DFT results

[PBE0@PBE] ZrSnS2Se2 (No. 5), uniaxially strained by +1.5% along [010]: calculated energy band gap = 2.7 eV
[LDA] Lu2MnGeTe5 (P3m1): maximum site-projected spin moment = 4.038 μB
[MACE-MPA-0 (machine-learned potential)] Sr2Hg4TlIn (No. 166), [0001] axis strained by -3.6%, remaining dimensions unchanged: strain-induced change in total energy = 6.420 meV per atom, σ (uniaxial, tension positive) = -2.179 GPa
[LAK] NbTiSi4 (C2/m), on the lattice of ZrTiSi4: density of electronic states g(E) within roughly 0.4 eV on either side of the Fermi level = 0.377 states/eV per atom
[PBEsol] wurtzite CdS (P63mc), -1% biaxial strain in the (0001) plane: V/N = 25 A^3/atom [experiment: unstrained CdS (P63mc): volume = 25.12 Å³/atom (diffraction)]
[vdW-DF-C09] magnesium chromite (No. 36): net magnetization = 0.0 μB per atom
[PBE] cubic double perovskite Ba2BiSbO6, uniaxially strained by -2% along [111] (remark: doubtful): average electron effective mass = 0.31 m0
[PET-OMAD-S (machine-learned potential)] TaTi3Si3Ge (No. 6) (remark: without LO-TO splitting): highest-frequency Γ mode without LO–TO splitting = 454 cm⁻¹
[PBE] zinc-blende ZnSe, (001) plane strained biaxially by -1% (remark: doubtful): strain perpendicular to the (001) plane = 1.130 %
[PBEsol] MoFeP (No. 62), uniaxially strained by +0.5% along [001]: a-axis lattice constant = 5.837 Å, length of lattice vector b = 3.631 Å, c = 6.693 Å, density = 8.559 g/cm³, mean nearest-neighbour (NN) spacing = 2.274 Å, shortest P nearest-neighbour distance = 2.199 Å
[PBE0@PBE] CsLiSnN2 (P-4m2), +1% biaxial strain in the (001) plane: calculated minimum vertical band gap = 2.415 eV
[r2SCAN+D3(BJ)] Ga3P2As (Imm2): calculated energy band gap = 1.7 eV
[PBEsol] Ba2SbNbS6 (No. 164), lattice fixed to that of Ba2SbNbSe6: mean nearest-neighbour (NN) spacing = 2.649 Å, avg. NN distance at the S site (2 neighbors) = 2.589 Å
[r2SCAN] TiMoN (No. 119), (001) plane strained biaxially by +1.6%, remaining dimensions unchanged: calculated energy band gap = 0.0 eV
[PBEsol] anatase hafnium oxide: a-axis lattice constant = 3.998 Å, c = 10.51 Å, density = 8.323 g/cm³, mean nearest-neighbour (NN) spacing = 2.061 Å [experiment: HfO2 (phase not stated): density = 10.108 g/cm³ (X-ray diffraction)]
[PBE] lithium scandium tetrafluoride (No. 166): elastic stiffness constant C33 = 75.76 GPa, elastic stiffness constant C44 = 31.27 GPa, Poisson's ratio (Hill) = 0.339, polycrystalline longitudinal sound velocity = 5.509 km/s, S-wave velocity of the polycrystalline material = 2.720 km/s, Debye temperature from elastic wave velocities = 402.7 K
[r2SCAN] Zr3Ge3N8 (No. 166): enthalpy of formation = -0.7 eV/atom
[PBE] 6H-silicon carbide (No. 186), starting from the P63mc structure: relative energy E_rel (reference: R3m structure) = -0.26 meV per atom
[PBE] LaBiGa2S6 (P4/mmm), on the lattice of LaYGa2S6: density of electronic states g(E) within roughly 0.2 eV on either side of the Fermi level = 0.263 states/eV per atom
[HSE06] NiPO3, sheet, on the lattice of TiPO3: calculated energy band gap = 4.0 eV
[rVV10] As5SbSe2Te7 (No. 156): V/N = 29 A^3/atom
[MACE-MPA-0 (machine-learned potential)] niobium pentoxide (No. 10) (remark: doubtful): relative energy E_rel (reference: Pmm2 structure) = -44.30 meV per atom
[TPSS] rock-salt ZrN (Fm-3m), at 2 GPa: density of electronic states g(E) within roughly 0.2 eV on either side of the Fermi level = 0.333 states/eV per atom, mean Fermi velocity ⟨vF⟩ = 10.20 10⁵ m/s
[PBEsol] Na2O (Pn-3m): V/N = 21 A^3/atom [experiment: Na2O (Fm-3m): volume = 14.25 Å³/atom (diffraction)]
[PET-OMat-S (machine-learned potential)] Pt2PdTiSi4 (No. 6): frequency of the lowest Γ-point optical mode (negative values denote imaginary frequencies) = 74.56 cm⁻¹
[LDA] Pb4SnS3Te2 (No. 107), uniaxially strained by -1% along [110]: strain-induced change in total energy = 1.240 meV per atom, σ (uniaxial, tension positive) = -1.395 GPa
[PET-MAD-S 1.6 (machine-learned potential)] Y3AlP4 (No. 221): V/N = 22 A^3/atom
[PBE] vanadium ditelluride, two-dimensional (2D) nanosheet, lattice fixed to that of CrTe2: net magnetization = 0.4 μB per atom
[r2SCAN] SnGe2O6 (C222) (remark: doubtful: it includes the strain energy of another functional's geometry): enthalpy of formation = -1.6 eV/atom
[Stillinger-Weber (force field)] Cd8SSe4Te3 (No. 156) (remark: without LO-TO splitting): highest-frequency Γ mode without LO–TO splitting = 344 cm⁻¹
[PBE] Ni2AgSn (No. 225) (remark: without LO-TO splitting): highest-frequency Γ mode without LO–TO splitting = 193 cm⁻¹
[MACE-MPA-0+D3(BJ) (machine-learned potential)] KLiNb2O6 (No. 146): frequency of the lowest Γ-point optical mode (negative values denote imaginary frequencies) = 74.51 cm⁻¹